Simulation summary

NaCl3 in R-3m by r2SCAN -> volume 28.9 Å³ per atom
ErS in Fm-3m by PBEsol -> volume 19.5 Å³ per atom; vs expt.: volume = 20.15 Å³/atom (diffraction)
BaYO(BO3) in P-6m2 by HSE06 -> calculated band gap 5.68 eV
C2N3TaTi4 in R-3m by r2SCAN -> volume 10.0 Å³ per atom
La3SiTe6 in P2/m by r2SCAN -> magnetic moment 0.00 μB per atom
Cu(OH)F in Pc by r2SCAN -> formation energy -1.28 eV per atom
SrLaMgAg in F-43m by r2SCAN -> volume 30.9 Å³ per atom
NbOS2Sc in R-3m by r2SCAN -> magnetic moment 0.00 μB per atom
Ca2N3 in R-3m by PBE -> magnetic moment 0.13 μB per atom
BiRbSr in P4/nmm by HSE06 -> formation energy -0.79 eV per atom
Co3MnSn2Ti in R-3m by r2SCAN -> density 8.13 g/cm³, cohesive energy 4.28 eV/atom, states at Fermi level 0.326 per eV per atom
KPPt2 in P4/nmm by r2SCAN -> energy above competing phases -48 meV/atom